{"formula": "TiCdO₂S", "sg": "P4/mmm, no. 123", "xc": "RPBE", "remark": "without LO-TO splitting", "highest optical phonon frequency at Γ [1/cm]": 428}
{"formula": "AlB7N8", "sg": "Pmm2", "xc": "PBE+D3(BJ)", "atomic volume [Å³ per atom]": 10}
{"formula": "Ni₃Pt₃Fe₂", "sg": "P4mm, no. 99", "case": "+0.75% biaxial strain in the (001) plane", "xc": "PBEsol", "atomic volume [Å³ per atom]": 13}
{"formula": "MgSnO3", "sg": "Pm-3m", "xc": "PBE", "bulk modulus [GPa]": 154}
{"formula": "Hf6C5", "sg": "C2/m", "xc": "PET-OMat-S (machine-learned potential)", "heat of formation [eV atom⁻¹]": -1.0}
{"formula": "CuC₅N₃H₄S", "sg": "P2₁, no. 4", "case": "+1% biaxial strain in the (001) plane", "xc": "HSE06", "calculated smallest direct gap [eV]": 2.538}
{"formula": "gold (Au)", "sg": "Cmcm, no. 63", "xc": "PBE", "bulk modulus [GPa]": 136, "expt.": "Au (fcc, Fm-3m): bulk modulus = 173.2 GPa (293 K)"}
{"formula": "NiVSi", "sg": "F-43m, no. 216", "case": "+1.5% biaxial strain in the (111) plane", "xc": "PBEsol", "atomic volume [Å³ per atom]": 14}
{"formula": "SnPbTe₂", "sg": "Pmm2, no. 25", "xc": "PBE", "remark": "without LO-TO splitting", "highest optical phonon frequency at Γ [1/cm]": 76, "expt.": "Pb0.5Sn0.5Te (alloy, cubic rocksalt, Fm-3m): highest zone-centre phonon = 41.13 cm⁻¹ (300 K, inelastic neutron scattering)"}
{"formula": "V₇Ta₃Ge₆", "sg": "P-62m, no. 189", "case": "+1.5% biaxial strain in the (10-10) plane", "xc": "PBE", "atomic volume [Å³ per atom]": 15}
{"formula": "titanium(IV) oxide (TiO₂)", "sg": "P4₂/mnm, no. 136", "case": "on the lattice of SnO2", "xc": "PBE", "minimum optical phonon frequency ω_min at the Γ point (imaginary modes negative) [1/cm]": -332.8, "average high-frequency dielectric constant": 8.918, "direction-averaged n(0)": 2.986, "expt.": "unstrained TiO2 (anatase, I41/amd): refractive index = 2.45; unstrained TiO2 (rutile, P42/mnm): electronic permittivity = 7.37 (weighted mean over directions)"}
{"formula": "Mo2Re2S5Se3", "sg": "Cm", "case": "+2.4% biaxial strain in the (100) plane", "xc": "PBE+D3(BJ)", "a [Å]": 25.00, "unit cell dimension b [Å]": 3.232, "c-axis lattice parameter [Å]": 5.630, "calculated density [g/cm^3]": 7.194, "average nearest-neighbor distance ⟨dNN⟩ [Å]": 2.429, "shortest Se–neighbor distance in the first coordination shell [Å]": 2.510}
{"formula": "TaHfPb₂O₆", "sg": "P4/mmm, no. 123", "xc": "r2SCAN", "remark": "doubtful: it includes the strain energy of another functional's geometry", "heat of formation [eV atom⁻¹]": -2.5}
{"formula": "Co₂MoHfSi₂", "sg": "Pmc2₁, no. 26", "xc": "PBE", "distance from Si to its farthest first-shell neighbor [Å]": 2.713}
{"formula": "Al₃In₂P₃As₂", "sg": "R3m, no. 160", "case": "+0.8% biaxial strain in the (0001) plane", "xc": "RPBE", "atomic volume [Å³ per atom]": 25}
{"formula": "TiHfSrPbO₆", "sg": "Pmm2, no. 25", "xc": "PW91", "remark": "doubtful", "electron effective mass [m_e]": 0.80}
{"formula": "AgLaOSe", "sg": "P3m1, no. 156", "xc": "HSE06+D3(BJ)", "calculated band gap [eV]": 0.9}
{"formula": "FeCo2Ni", "sg": "C2/m", "case": "+3% uniaxial strain along [010]", "xc": "PBEsol", "N(E) within ~0.2 eV of EF [states/eV per atom]": 1.095, "Fermi velocity averaged over the Fermi surface [10⁵ m/s]": 2.595, "spin polarisation in the vicinity of the Fermi level [%]": -70.74, "highest spin moment of any atom [Bohr magnetons]": 2.629}
{"formula": "potassium antimony hexafluoride (KSbF₆)", "sg": "P4₂/mcm, no. 132", "case": "at 2.5 GPa", "xc": "WC", "hole effective mass (harmonic mean over directions) [m_e]": 5.545}
{"formula": "alpha-GaPO4", "sg": "P3121", "xc": "SevenNet-0 (machine-learned potential)", "atomic volume [Å³ per atom]": 14, "expt.": "volume = 12.74 Å³/atom (293 K, diffraction)"}
{"formula": "manganous oxide (MnO)", "sg": "P4₂/mmc, no. 131", "xc": "PBEsol", "remark": "not the ground state; doubtful", "N(E) within ~0.2 eV of EF [states/eV per atom]": 0.525, "spin polarisation in the vicinity of the Fermi level [%]": -27.63}
{"formula": "NiRu", "sg": "R-3m", "case": "on the lattice of NiCu", "xc": "PBE", "remark": "doubtful", "magnetic moment per atom [μB/atom]": 0.0}
{"formula": "RePtSe₄", "sg": "P3m1, no. 156", "xc": "rev-vdW-DF2", "heat of formation [eV atom⁻¹]": -0.1}
{"formula": "V2Mn12P7", "sg": "P-6", "xc": "PBE", "highest spin moment of any atom [Bohr magnetons]": 2.440}
{"formula": "GaInO₃", "sg": "I4/mcm, no. 140", "case": "at 7.5 GPa", "xc": "r2SCAN", "hole effective mass (harmonic mean over directions) [m_e]": 0.892}
{"formula": "V₂TiHfO₈", "sg": "Imm2, no. 44", "xc": "LDA", "magnetic moment per atom [μB/atom]": 0.2}
{"formula": "ZnCdMg₂Se₄", "sg": "P3m1, no. 156", "xc": "PET-OMAD-S+D3(BJ) (machine-learned potential)", "atomic volume [Å³ per atom]": 25}
{"formula": "Pb₆OSe₅", "sg": "C2/m, no. 12", "xc": "SevenNet-0 (machine-learned potential)", "minimum optical phonon frequency ω_min at the Γ point (imaginary modes negative) [1/cm]": -99.19}
{"formula": "t-tellurium", "case": "-1.6% uniaxial strain along [11-20]", "xc": "PBEsol", "strain energy [meV atom⁻¹]": 1.101, "uniaxial stress σ (positive in tension) [GPa]": -0.578}
{"formula": "AuNa₂P", "sg": "Cmcm, no. 63", "case": "-0.5% uniaxial strain along [001]", "xc": "PBE", "strain energy [meV atom⁻¹]": 0.090, "uniaxial stress σ (positive in tension) [GPa]": -0.136}
{"formula": "ZnCrTe₂", "sg": "R-3m, no. 166", "xc": "WC", "remark": "not the ground state", "calculated band gap [eV]": 0.0}
{"formula": "kyawthuite (bismuth antimonate)", "case": "+3.6% shear strain between [010] and [001]", "xc": "PBE+D3(BJ)", "calculated band gap [eV]": 2.8}